DFT results

fluorite hafnium(IV) oxide by DFT (r2SCAN) => atomic volume 10.6 Å³ per atom [measured: volume = 11.15 Å³/atom (diffraction)]
ZnSiS3 [Cc], +1.5% uniaxial strain along [001] by DFT (PBEsol) => atomic volume 20.4 Å³ per atom
cubic Li1 Zn1 [Fd-3m] by DFT (LDA) => atomic volume 13.2 Å³ per atom [measured: volume = 15.14 Å³/atom (diffraction)]
tetragonal Nb2 O9 Pb3 Zr1 [P4/mmm], -2% biaxial strain in the (001) plane by DFT (r2SCAN) => atomic volume 13.4 Å³ per atom
Li2PtPdZn4 [R-3m], -2% uniaxial strain along [11-20] by MACE-MPA-0 (machine-learned potential) => strain energy 0.260 meV per atom, uniaxial stress (+ tensile, − compressive) -0.126 GPa
cubic Na2 Nb1 O6 V1 [Fm-3m] by WC (remark: doubtful: it includes the strain energy of another functional's geometry) => formation energy per atom -2.35 eV/atom
trigonal elemental selenium [P3221], +3.6% biaxial strain in the (11-20) plane, other dimensions held by PBE+D3 => strain energy 12.04 meV per atom, average in-plane stress (σ_xx + σ_yy)/2 (tensile > 0) 2.309 GPa
zinc-blende CdTe [F-43m], at 4 GPa by DFT (PBEsol) (remark: without LO-TO splitting) => highest optical phonon frequency at Γ 163 cm-1 [measured: CdTe (F-43m) at ambient pressure: highest zone-centre phonon = 141 cm⁻¹ (Raman scattering)]
tetragonal As4 Ba2 Fe2 O1 Ti2 [I4/mmm], +3.6% biaxial strain in the (001) plane by CHGNet 0.3.0 (machine-learned potential) => atomic volume 20.9 Å³ per atom [measured: unstrained As4 Ba2 Fe2 O1 Ti2 (I4/mmm): volume = 20.16 Å³/atom (298 K, diffraction)]
Na3Bi [Fm-3m] by DFT (PBEsol) => atomic volume 27.4 Å³ per atom
rutile palladium(IV) oxide by vdW-DF => density of states N(E) averaged over approximately E_F ± 0.2 eV 0.930 states/eV per atom
orthorhombic Al3 Cu1 [Cmmm] by DFT (PBEsol) => crystallographic density D_x 4.056 g/cc, mean NN distance 2.723 angstrom, lattice constant a 5.446 angstrom, unit-cell edge length b 7.748 angstrom, length of lattice vector c 2.804 angstrom, average distance from the Cu site to its 12 nearest neighbors 2.756 angstrom
monoclinic Al1 As3 In2 [Cc], -1% biaxial strain in the (010) plane by HSE06@PBE => computed smallest direct gap 1.088 eV
Al2ScInN4 [P2/m], +1.6% uniaxial strain along [001] by DFT (LDA) => computed band gap E_g 1.79 eV
tetragonal Co1 Li2 Mn1 P2 [P-4m2], +0.5% biaxial strain in the (001) plane by DFT (PBEsol) => lowest zone-center optical phonon frequency (negative if imaginary) 235.6 cm-1
hexagonal Ba1 Pt5 [P6/mmm], -0.5% biaxial strain in the (0001) plane by DFT (r2SCAN) => density of states N(E) averaged over approximately E_F ± 0.2 eV 0.567 states/eV per atom, strain energy 0.802 meV per atom, average in-plane stress (σ_xx + σ_yy)/2 (tensile > 0) -1.141 GPa
Ga4AsPN2 [P-42m] by PET-OMAD-S (machine-learned potential) => atomic volume 15.9 Å³ per atom
monoclinic Li2 O3 Se1 [Cc] by DFT (LDA) (remark: doubtful) => formation energy per atom -1.82 eV/atom [measured: Li2 O3 Se1 (phase not stated): formation enthalpy = -1031.8 kJ/mol, or -1.7823 eV/atom (298 K, solution calorimetry)]
rhombohedral Ag1 Fe2 Li1 O6 [R32] by DFT (PBEsol) => largest atomic spin magnetic moment 2.036 μB
orthorhombic Mn1 Si4 Zr2 [Cmcm] by DFT (PBE) => formation energy per atom -0.62 eV/atom
1T-platinum(IV) selenide by r2SCAN+rVV10 (remark: doubtful) => density of states N(E) averaged over approximately E_F ± 0.2 eV 0.190 states/eV per atom, average band velocity magnitude at E_F 4.291 10⁵ m/s
rhombohedral Re1 S1 Se1 [R3m] by WC => density of states N(E) averaged over approximately E_F ± 0.2 eV 0.686 states/eV per atom, average band velocity magnitude at E_F 3.570 10⁵ m/s
trigonal ordered CuIn0.5Ga0.5O2 [P-3m1] by DFT (PBE) => C33 368.2 GPa, C44 23.07 GPa, Voigt-Reuss-Hill Poisson ratio ν_VRH 0.356, aggregate compressional wave velocity V_P 5.531 km s⁻¹, aggregate shear-wave velocity V_S 2.618 km s⁻¹, Θ_D (elastic) 374.4 K
tetragonal ordered Cs0.5Na0.5PbI3 [P4/mmm] by DFT (PBEsol) => harmonic average of the effective mass of holes over crystal directions 0.122 m_0
InAlO3 [P63/mmc] by DFT (r2SCAN) => atomic volume 10.9 Å³ per atom
hexagonal zirconium(III) bromide [P63/mcm], +2.4% biaxial strain in the (11-20) plane by PBE+D3(BJ) => strain energy 5.431 meV per atom, average in-plane stress (σ_xx + σ_yy)/2 (tensile > 0) 1.123 GPa
cubic Co1 Ti1 Zn2 [Fm-3m] by DFT (PBE) => formation energy per atom -0.12 eV/atom
TiRuNiAl [P4mm] by DFT (r2SCAN) => density of states N(E) averaged over approximately E_F ± 0.2 eV 0.327 states/eV per atom, average band velocity magnitude at E_F 4.293 10⁵ m/s
tetragonal ordered Hf0.2Ti0.8N [I4/m], -3% biaxial strain in the (100) plane by GFN1-xTB (tight binding) => strain energy 21.55 meV per atom, average in-plane stress (σ_xx + σ_yy)/2 (tensile > 0) -13.76 GPa
monoclinic Ge1 N4 Si2 [P21/m], -1.5% biaxial strain in the (001) plane by HSE06@PBE => computed band gap E_g 5.36 eV
In3GaO6 [R3] by DFT (LDA) => m_e* 0.16 m_0
monoclinic Ge2 Ni2 Pd3 Si1 V1 [Pm], +2.4% biaxial strain in the (001) plane by DFT (PBE) => computed band gap E_g 0.00 eV